{"compound": "Rb2TeCl2Br4", "space_group": "I4/m", "system": "(1 0 1) surface, 6.1 Å film", "method": "r²SCAN", "calculated smallest direct gap [eV]": 2.798}
{"compound": "VFePt2", "space_group": "Pmmn", "system": "(1 0 0) surface, 8.6 Å film", "method": "PBEsol", "remark": "doubtful", "density of states within about 0.2 eV of the Fermi level [states/eV per atom]": 0.724, "spin polarisation near the Fermi level [%]": -42.17, "largest spin moment on one atom [μB]": 2.744}
{"compound": "SrAgIn2", "space_group": "R-3m", "method": "PBEsol", "remark": "without LO-TO splitting", "top optical phonon [cm-1]": 153}
{"compound": "BaPtPd2Ga4", "space_group": "R-3m", "method": "r2SCAN+SOC", "density of states within about 0.4 eV of the Fermi level [states/eV per atom]": 0.352}
{"compound": "indium monobismuthide", "space_group": "P4/nmm", "system": "P_In, 1 in 16", "method": "LDA", "density of states within about 0.4 eV of the Fermi level [states/eV per atom]": 0.383}
{"compound": "Ca5Ir3O12", "space_group": "P-62m", "system": "Cd_Ca (6-fold site), 1 in 10", "method": "mBEEF", "remark": "doubtful: it includes the strain energy of another functional's geometry", "substitution energy [eV]": 4.7}
{"compound": "ZnV2O4", "space_group": "I41/amd", "system": "Sn_V, 1 in 8", "method": "PBEsol", "lattice constant a [Å]": 5.917, "lattice constant c [Å]": 8.398, "mean distance from the doped site to its 6 nearest neighbours [Å]": 2.074, "change in volume per atom [%]": 2.862}
{"compound": "tetragonal Rb2KInF6", "method": "r²SCAN", "lattice constant a [Å]": 6.350, "lattice constant c [Å]": 9.262, "measured": "a = 6.421, c = 9.101 Å (270 K, X-ray powder diffraction)"}
{"compound": "Pd8Sn", "space_group": "I4/mmm", "method": "HSE06", "density of states within about 0.2 eV of the Fermi level [states/eV per atom]": 0.634}
{"compound": "Zr4Al", "space_group": "I4/m", "method": "HSE06", "calculated band gap [eV]": 0.0}
{"compound": "Ni3Sb", "space_group": "Pm-3n", "method": "vdW-DF", "density of states within about 0.4 eV of the Fermi level [states/eV per atom]": 1.199}
{"compound": "Zr2MoGe2", "space_group": "P4/mbm", "system": "(1 0 0) surface, 6.8 Å film", "method": "rev-vdW-DF2", "work function [eV]": 4.1}
{"compound": "Y2ScAlO6", "space_group": "P21/c", "method": "vdW-DF3-opt2", "calculated band gap [eV]": 4.6}
{"compound": "Al5P4Sb", "space_group": "Cm", "system": "(010) surface, 7.9 Å film", "method": "vdW-DF-cx", "remark": "doubtful: it includes the strain energy of another functional's geometry", "surface energy [J/m2]": 1.0}
{"compound": "Mg2VO4", "space_group": "Fd-3m", "method": "PBEsol+U", "density of states within about 0.4 eV of the Fermi level [states/eV per atom]": 0.350, "spin polarisation near the Fermi level [%]": 100, "largest spin moment on one atom [μB]": 1.117}
{"compound": "YHBrI", "system": "neutral H vacancy in a sheet, 36-atom cell", "method": "r²SCAN", "remark": "doubtful", "electron affinity [eV]": 3.3}